Computed values

Task: estimate the SOGGA result for tetragonal Co2Ni3Cu2 (space group I4mm) (remark: doubtful: it includes the strain energy of another functional's geometry).
Answer: formation energy 0.03 eV/atom

Q: What does r2SCAN+rVV10 give for tetragonal BeAg2SiSe4 (space group I-4)?
A: The formation energy is -0.47 eV/atom.

Task: estimate the SOGGA result for orthorhombic LaPdZn (space group Pnma) (remark: doubtful: it includes the strain energy of another functional's geometry).
Answer: formation energy -0.63 eV/atom

Q: What does LAK give for monoclinic Ge8SnSi (space group Cm) (remark: doubtful: it includes the strain energy of another functional's geometry)?
A: The formation energy is 0.06 eV/atom.

Q: What does hybrid DFT (HSE06) give for Sc2BiSe (space group R3m) (remark: doubtful: it includes the strain energy of another functional's geometry)?
A: The formation energy is -1.23 eV/atom.

Q: What does optPBE-vdW give for a sheet of HfVS2Se2 (space group Cm) (1 layer) (remark: doubtful: it includes the strain energy of another functional's geometry)?
A: The formation energy is -1.08 eV/atom.

Task: estimate the hybrid DFT (HSE06) result for orthorhombic BaPd5Au7 (space group Imm2) (remark: doubtful: it includes the strain energy of another functional's geometry).
Answer: formation energy -0.28 eV/atom

Q: What does optPBE-vdW give for rhombohedral Pd2AuSn4 (space group R-3m) (remark: doubtful: it includes the strain energy of another functional's geometry)?
A: The formation energy is -0.32 eV/atom.

Q: What does r2SCAN+SOC give for monoclinic Zr2Ta3Ge4 (space group P21/c) (remark: doubtful: it includes the strain energy of another functional's geometry)?
A: The formation energy is -0.68 eV/atom.

Q: What does HSE06+D3(BJ) give for a sheet of monoclinic HfZrSeTe3 (space group Cm) (1 layer) (remark: doubtful: it includes the strain energy of another functional's geometry)?
A: The formation energy is -0.94 eV/atom.

Q: What does rVV10 give for trigonal GeSb4Se4 (space group P-3m1)?
A: The formation energy is -0.20 eV/atom.

Q: What does r2SCAN+rVV10 give for rhombohedral Sc4Cu2ZnAl (space group R-3m)?
A: The formation energy is -0.36 eV/atom.

Q: What does DFT (r2SCAN) give for rhombohedral CoNi (space group R-3m)?
A: The formation energy is 0.00 eV/atom.

Task: estimate the DFT (r2SCAN) result for monoclinic LaLu3Te2SeS (space group Pm).
Answer: formation energy -1.73 eV/atom

As measured, InAs (F-43m) has a formation enthalpy of -58.6 kJ/mol (298 K).
Task: estimate the PET-OMat-S+D3(BJ) (machine-learned potential) result for tetragonal InAs (space group P42/mnm).
Answer: formation energy -0.09 eV/atom

Q: What does PET-OMAD-S (machine-learned potential) give for tetragonal BaMgGaSn2 (space group I-4m2)?
A: The formation energy is -0.42 eV/atom.

In the lab, TiO2 (phase not stated) shows a formation enthalpy of -944.7 kJ/mol (298 K).
Q: What does MACE-MPA-0 (machine-learned potential) give for monoclinic TiO2 (space group C2/c)?
A: The formation energy is -3.17 eV/atom.

In the lab, HfSiO4 (I41/amd) shows a formation enthalpy of -2050 kJ/mol (powder, 298 K, drop solution calorimetry).
Q: What does hybrid DFT (HSE06) give for zircon-type HfSiO4?
A: The formation energy is -3.39 eV/atom.

Q: What does vdW-DF3-opt1 give for tetragonal Y5CuTe4 (space group I4/m) (remark: doubtful: it includes the strain energy of another functional's geometry)?
A: The formation energy is -1.17 eV/atom.

Task: estimate the rVV10 result for TaFeTe2 (space group P3m1).
Answer: formation energy -0.16 eV/atom

Q: What does DFT (r2SCAN) give for Cs3RbHg4 (space group P1)?
A: The formation energy is -0.25 eV/atom.

Task: estimate the DFT (PBEsol) result for rhombohedral Ti3V3Pt2 (space group R32).
Answer: formation energy -0.59 eV/atom

Task: estimate the DFT (PBEsol) result for Mn2Fe3Ni7 (space group F222).
Answer: formation energy 0.02 eV/atom

Task: estimate the SevenNet-l3i5 (machine-learned potential) result for AlGa5P2As4 (space group C2/m).
Answer: formation energy -0.10 eV/atom